DFT results

compound  symmetry  system  experiment  method  remark  result
VIr2Zn  P4/mmm  under an applied pressure of 2 GPa  -  PET-MAD-S 1.6 (machine-learned potential)  -  average volume per atom 13.6 Å³ per atom
Ni2Cu2Al  I4/mmm  -  -  r2SCAN meta-GGA  -  average volume per atom 11.3 Å³ per atom
Cs2SrOsO6  Fm-3m  -  -  HSE06 hybrid DFT  -  computed lowest direct bandgap 2.395 eV
Zr3Ru  Immm  -  -  r2SCAN meta-GGA  without LO-TO splitting  highest phonon wavenumber at q = 0 (without LO–TO splitting) 219 cm⁻¹
Nb2Ag  I4/mcm  -  -  BEEF-vdW  -  lowest zone-center optical phonon frequency (negative if imaginary) 36.96 cm⁻¹
CsHSe  P21/m  -  -  HSE06 hybrid DFT  -  computed lowest direct bandgap 3.693 eV
kesterite copper zinc tin sulfide  -  +3.6% biaxial strain parallel to (001)  unstrained Cu2ZnSnS4 (I-4): volume = 20.02 Å³/atom (293 K, diffraction)  r2SCAN meta-GGA  -  average volume per atom 20.3 Å³ per atom
ZrAgGa2  P4/mmm  under an applied pressure of 3 GPa  -  HSE06 hybrid DFT  without LO-TO splitting  highest phonon wavenumber at q = 0 (without LO–TO splitting) 231 cm⁻¹